Computed values

With PBEsol, we obtain for Hg6S5Se [No. 156] (remark: without LO-TO splitting) a top optical phonon of 279 cm-1.
Calculations on ordered Rb0.5Li0.5TaO3 [No. 25] (-1% uniaxial strain along [100]) with optB88-vdW (remark: doubtful) yield a hole mass (harmonic mean over directions) of 1.709 m_e.
Calculations on an atomically thin sheet of FeGa2S4 with PBE (remark: not the ground state) yield a density of states within about 0.2 eV of the Fermi level of 0.485 states/eV per atom, a spin polarisation near the Fermi level of -54.07 % and a largest spin moment on one atom of 3.307 μB.
Calculations on V3AlC2 [No. 194] with PET-OMat-S (machine-learned potential) yield a lowest optical phonon at the zone centre (negative if imaginary) of 84.76 cm⁻¹.
Calculations on K3TaBi2O9 [No. 123] with PBEsol yield a lattice constant a of 4.124 Å, a lattice constant c of 12.40 Å, a density of 6.771 g/cm³ and a mean distance to the nearest neighbour of 2.208 Å.
Calculations on FeCl2 [C2/m] with rSCAN (remark: not the ground state) yield a net moment of 0.00 μB/atom. In experiments on FeCl2 (R-3m), the saturation moment per atom is 1.467 μB (single crystal, in a saturating field, 4.2 K, saturation magnetisation above the metamagnetic transition).
With HSE06, we obtain for GaP [No. 187] (at 1.5 GPa) a theoretical band gap of 1.47 eV. When GaP (phase not stated) at ambient pressure is measured, the band gap is 2.26 eV (near room temperature).
Calculations on ordered KAgSe0.5Te0.5 [No. 99] (+1.6% uniaxial strain along [001]) with PET-OMat-S+D3(BJ) (machine-learned potential) yield a lowest optical phonon at the zone centre (negative if imaginary) of 35.11 cm⁻¹.
Calculations on VTa2NbN4 [P3m1] (at 3 GPa) with PET-OMAD-S (machine-learned potential) yield a volume of 12.1 Å³/atom.
With rigid-ion Morse (force field), we obtain for ordered BaZr0.5Ti0.5O3 [No. 123] (-1% biaxial strain in the (100) plane) an energy relative to the unstrained cell of 3.069 meV/atom and a mean in-plane stress, positive in tension of -3.626 GPa.
With PBE, we obtain for rocksalt RbI a static permittivity of 5.7. In the lab, it shows a static permittivity of 5 (NaCl type).
Calculations on Pb5SnS4Se2 [C2/m] (-3% uniaxial strain along [010]) with PET-OMAD-S (machine-learned potential) yield a volume of 26.0 Å³/atom.
Calculations on CaPbTi2O6 [No. 25] with PBE yield an energy of formation of -2.72 eV/atom.
With PBE, we obtain for NiAu [No. 166] (-1% biaxial strain in the (0001) plane) a lattice constant a of 2.781 Å, a lattice constant c of 12.99 Å, a density of 14.64 g/cm³, a mean distance to the nearest neighbour of 2.695 Å, a shortest distance from Ni to its first shell of neighbours of 2.695 Å and a longest distance from Ni to its first shell of neighbours of 2.781 Å.
With rSCAN, we obtain for Ag3BO3 [No. 155] (+2.4% uniaxial strain along [0001]) (remark: doubtful: the average over energy may be far from the value at the Fermi level itself, and can even change the other way) a density of states within about 0.2 eV of the Fermi level of 0.218 states/eV per atom.
With WC, we obtain for CuSnO2 [No. 99] (+4.5% uniaxial strain along [001]) a theoretical band gap of 0.00 eV.